When Ni6InSb in No. 187 (on the lattice of Pd6InSb) is calculated with PBEsol+DMFT, the largest lasting moment of a d shell in the paramagnet is 0.318 μB, the largest instantaneous moment of a d shell is 1.026 μB and the mass enhancement of the quasiparticles is 2.399. We ran SevenNet-0 (machine-learned potential) on CaGeSeO6 in P312 (remark: without LO-TO splitting) and found that its highest zone-center phonon is 706 cm-1. When CaSO4 in Pmn21 is calculated with HSE06, the volume is 13.3 Å³/atom. Measurements on CaSO4 (Cmcm) find a volume of 12.63 Å³/atom (diffraction). When MgZn4S3Se2 in No. 160 (+3.6% uniaxial strain along [1-100], other dimensions held) is calculated with PBEsol, the calculated band gap is 1.32 eV. We ran HSEsol+SOC on V3In in No. 223 (at 6 GPa) and found that its lowest optical phonon at the zone centre (negative if imaginary) is -270.1 cm⁻¹. We ran PET-OMAD-S (machine-learned potential) on MgAl2Se4 in No. 121 and found that its formation energy is -0.93 eV/atom. We ran LDA on Mo3C2P in R32 and found that its density of states within about 0.4 eV of the Fermi level is 0.291 states/eV per atom and its energy of mixing from MoP and MoC in the P-6m2 structure is 214.6 meV/atom. We ran r2SCAN on BaCd2AuZn in No. 107 (on the lattice of BaMg2AuZn) and found that its calculated band gap is 0.00 eV. When InAlBi2 in No. 59 is calculated with MACE-MPA-0 (machine-learned potential) (remark: without LO-TO splitting), the highest zone-center phonon is 180 cm-1. We ran r2SCAN on LaHg3Si in No. 42 and found that its volume is 23.7 Å³/atom. We ran optB88-vdW on ZnInAsSe in No. 160 (remark: without LO-TO splitting) and found that its highest zone-center phonon is 222 cm-1. We ran HSE06 on In3Al2P4As in No. 160 and found that its calculated smallest direct gap is 1.904 eV and its hole mass (harmonic mean over directions) is 0.255 m_e.